Q: What does PET-OMat-S (machine-learned potential) give for B6Ba2NiO12 (space group R-3)?
A: The lowest optical phonon at the zone centre (negative if imaginary) is 98.79 cm⁻¹.

Q: What does DFT-PBEsol give for Cd4O8SiSn (space group I-4)?
A: The density is 5.869 g/cm³, the mean distance to the nearest neighbour is 1.921 Å, the lattice constant a is 7.661 Å, the lattice constant c is 6.984 Å and the mean distance from the Cd site to its 4 nearest neighbours is 2.207 Å.

Q: What does rigid-ion Morse (force field) give for ordered Zr0.5Ti0.5O2 (space group P-4m2)?
A: The volume is 11.3 Å³ per atom.

Q: What does PET-OMat-S (machine-learned potential) give for C4NbV3 (space group Pm-3m)?
A: The volume is 9.7 Å³ per atom.

Task: estimate the PBE+D3(BJ) result for VSnSe4 (space group P-3m1) (+0.75% uniaxial strain along [11-20]).
Answer: lattice constant a 3.648 Å, lattice constant c 11.62 Å, density 5.991 g/cm³, mean distance to the nearest neighbour 2.610 Å, shortest distance from Sn to its first shell of neighbours 2.680 Å and longest distance from Sn to its first shell of neighbours 2.685 Å

Q: What does SevenNet-l3i5 (machine-learned potential) give for Bi4IO4P (space group C2/m) (+2% (010) biaxial strain, out-of-plane dimension fixed)?
A: The energy relative to the unstrained cell is 4.854 meV/atom and the mean in-plane stress, positive in tension is 1.767 GPa.

Q: What does DFT (r2SCAN) give for MgAl2CGe (space group P3m1) (+2.4% uniaxial strain along [0001])?
A: The density of states within about 0.2 eV of the Fermi level is 0.150 states/eV per atom, the energy relative to the unstrained cell is 3.185 meV/atom and the uniaxial stress, positive in tension is 2.572 GPa.

Q: What does PET-OMAD-S (machine-learned potential) give for ordered Hf0.75Zr0.25S2 (space group I-42m)?
A: The volume is 20.0 Å³ per atom.

Q: What does GLLB-SC give for Br3I3Rb2S (space group R3m) (shear strain of +4.5% between the [0001] and [1-100] directions)?
A: The computed band gap is 1.36 eV.

Q: What does DFT-PBE give for rock-salt LaSb (space group Fm-3m) (+2% biaxial strain in the (001) plane, other dimensions held)?
A: The lowest optical phonon at the zone centre (negative if imaginary) is 100.5 cm⁻¹.

Q: What does PBE+D3(BJ) give for NbS7SeTa3 (space group P3m1) (+1.5% biaxial strain parallel to (0001)) (remark: doubtful)?
A: The density of states within about 0.4 eV of the Fermi level is 0.664 states/eV per atom.

Task: estimate the MEAM (force field) result for CoFe2Ni2 (space group R-3m).
Answer: volume 11.3 Å³ per atom

Q: What does r2SCAN+D3(BJ) give for ordered WSe0.25S1.75 (space group Cm) (-2% biaxial strain parallel to (100))?
A: The volume is 17.7 Å³ per atom.

Task: estimate the PBE+D3(BJ) result for ordered W0.5Mo0.5O2 (space group P-6m2) (remark: without LO-TO splitting).
Answer: top optical phonon 722 cm⁻¹

Task: estimate the PBE+U result for GdNi3Si2 (space group Imma).
Answer: volume 14.2 Å³ per atom

Q: What does HSE06@PBE give for Al2GaN3 (space group P6_3mc)?
A: The computed smallest direct gap is 4.566 eV.
Experiment gives Al2GaN3 (alloy, P63mc) a band gap of 4.87 eV (film, optical transmittance and reflectance).

Q: What does DFT-PBE give for Dion–Jacobson layered perovskite CsLaNb2O7?
A: The computed band gap is 1.62 eV.

Q: What does HSE06@PBE give for ClK?
A: The computed band gap is 6.55 eV.
Experimentally, it has a band gap of 8.2 eV.

Q: What does GW (G0W0 from PBE) give for Al2As3Ga (space group P3m1)?
A: The computed band gap is 1.79 eV.

Task: estimate the SevenNet-l3i5 (machine-learned potential) result for Ir3Si (space group Pm-3m).
Answer: energy of formation -0.21 eV per atom
Experimentally, Ir3Si (I4/mcm) has a formation enthalpy of -36.7 kcal/mol, or -0.398 eV/atom (298 K).

Task: estimate the DFT (LDA) result for Ba2O6SnTi (space group P4/mmm).
Answer: lattice constant a 5.685 Å, lattice constant c 4.038 Å, density 6.835 g/cm³ and mean distance to the nearest neighbour 2.151 Å

Q: What does PBE+D4 give for a sheet of ZnHgBr4?
A: The mean electron mass is 0.45 electron masses.

Q: What does DFT-PBEsol give for a 2D form of Se2SnTe2Zr (in-plane strain: +1.5%, biaxial) (remark: doubtful)?
A: The work function is 5.47 eV.

Task: estimate the DFT-PBEsol result for wurtzite InP.
Answer: volume 25.4 Å³ per atom
In the lab, InP (F-43m) shows a volume of 25.03 Å³/atom (diffraction).